First-principles data

C40 WSi2 was studied in HSE06, where its calculated smallest direct gap equals 1.189 eV.
Within LDA, cubic LaAlO3 in Pm-3m, No. 221 is found to have a calculated smallest direct gap of 3.546 eV. In experiments on LaAlO3 (R-3c), the band gap is 5.6 eV (single crystal, optical measurement).
Within PBE, the gallium aluminum antimonide Ga2AlSb3 in P3m1, No. 156 (-1.6% equibiaxial strain in (0001)) is found to have a calculated smallest direct gap of 0.150 eV.
SiMoN2Cl4 in Amm2, No. 38 was studied in GLLB-SC, where its calculated smallest direct gap equals 3.237 eV.
zinc-blende CdTe in F-43m (-0.8% uniaxial strain along [001]) was studied in HSE06, where its calculated smallest direct gap equals 1.442 eV. Experiment gives unstrained CdTe (sphalerite, F-43m) a band gap of 1.5 eV (at Γ).
the magnesium tin oxide MgSnO2 in Imma, No. 74 was studied in PBE+D3(BJ), where its calculated smallest direct gap equals 1.766 eV.
ordered W0.5Mo0.5S2 in C2/m, No. 12 (pressure: 6 GPa) was studied in HSEsol, where its calculated smallest direct gap equals 1.983 eV. As measured, W0.5Mo0.5S2 (alloy, 2H, P63/mmc) at ambient pressure has a smallest direct gap of 1.94 eV (80 K, reflectance spectroscopy).
Within PBEsol, Sc5In2N7 in Immm is found to have a calculated smallest direct gap of 0.847 eV.
the gallium aluminum phosphide Ga2AlP3 in I-4m2, No. 119 was studied in HSE06@PBE, where its calculated smallest direct gap equals 2.496 eV.
Within HSE06@PBE, InNbO4 in Cmmm is found to have a calculated smallest direct gap of 4.054 eV.
Within GW (G0W0 from PBE), ordered Si0.375Ge0.625 in P-43m, No. 215 (+1% equibiaxial strain in (001)) is found to have a calculated smallest direct gap of 0.884 eV.
ordered NaTa0.5Nb0.5O3 in R3, No. 146 was studied in HSE06@PBE, where its calculated smallest direct gap equals 4.613 eV.
Within HSE06@PBE, ZrSi2O6 in C2, No. 5 is found to have a calculated smallest direct gap of 7.095 eV.
Within revTPSS, ordered Na0.5Li0.5S in P6_3/mmc, No. 194 (under biaxial strain of +3% in the (0001) plane, other dimensions fixed) is found to have a calculated smallest direct gap of 1.266 eV.
Within LDA, SnGeO4 in P21/c (+3% biaxial strain in the (001) plane) is found to have a calculated smallest direct gap of 0.311 eV.
Within HSE06@PBE, Li6S2HCl in C2, No. 5 is found to have a calculated smallest direct gap of 4.929 eV.
cubic BaTiO3 was studied in PBE, where its calculated smallest direct gap equals 1.864 eV. Measurements on it find a band gap of 3.41 eV (thermal gap from high-temperature equilibrium conductivity (above 600 C), conductivity minimum vs PO2).
ordered In0.25Ga0.5Sc0.25N in P3m1, No. 156 (uniaxial strain ∥ [0001]: -1%) was studied in HSEsol, where its calculated smallest direct gap equals 2.256 eV.
Within HSE06@PBE, a sheet of ZrBr2 (on the lattice of ZrI2) is found to have a calculated smallest direct gap of 0.886 eV.
Within HSE06@PBE, ordered W0.75Mo0.25Se2 in Pmm2, No. 25 (uniaxial strain ∥ [100]: +1.6%) is found to have a calculated smallest direct gap of 1.588 eV.
Within r²SCAN, the indium gallium oxide InGaO3 in R3c, No. 161 (+4.5% uniaxial deformation along [0001], cell otherwise fixed) is found to have a calculated smallest direct gap of 2.140 eV. Experimentally, unstrained InGaO3 (β-Ga2O3 type, C2/m) has a band gap of 3.3 eV (approximate).
AlBN2 in P-4m2, No. 115 (-2% equibiaxial strain in (100)) was studied in PBE, where its calculated smallest direct gap equals 2.796 eV.
Within HSE06@PBE, the cesium chloride CsCl in Pm-3m, No. 221 (using the CsBr cell parameters) is found to have a calculated smallest direct gap of 5.766 eV. In experiments on unstrained CsCl (CsCl type, Pm-3m), the band gap is 8.3 eV (mostly low-temperature values).
the strontium tin sulfide Sr2SnS4 in Ama2, No. 40 (+1.2% equibiaxial strain in (010)) was studied in PBEsol, where its calculated smallest direct gap equals 2.395 eV.
the indium yttrium aluminum nitride In2YAlN4 in Pm, No. 6 was studied in GW (G0W0 from PBEsol), where its calculated smallest direct gap equals 1.725 eV.
Within r²SCAN, SrPbHfTiO6 in Pmm2, No. 25 (uniaxial strain ∥ [100]: -3.6%) is found to have a calculated smallest direct gap of 3.249 eV.
Within HSEsol, antiperovskite Ca3PbO in Pm-3m is found to have a calculated smallest direct gap of 0.326 eV.
ordered PbZr0.5Ti0.5O3 in Pmm2, No. 25 (+1% equibiaxial strain in (100)) was studied in HSE06, where its calculated smallest direct gap equals 3.600 eV.
Within PBE0, ordered W0.5Mo0.5SeTe in P3m1, No. 156 (under biaxial strain of +2.25% in the (0001) plane, other dimensions fixed) is found to have a calculated smallest direct gap of 2.182 eV.
ordered SbSBr0.25I0.75 in Pm, No. 6 (uniaxial strain ∥ [001]: +0.5%) was studied in PBE+D3, where its calculated smallest direct gap equals 1.466 eV.
Within LDA, ordered PbS0.75Se0.25 in R-3m, No. 166 is found to have a calculated smallest direct gap of 0.345 eV.
Within PBEsol, the cesium silver tantalum sulfide Cs2AgTaS4 in Fddd, No. 70 is found to have a calculated smallest direct gap of 2.631 eV.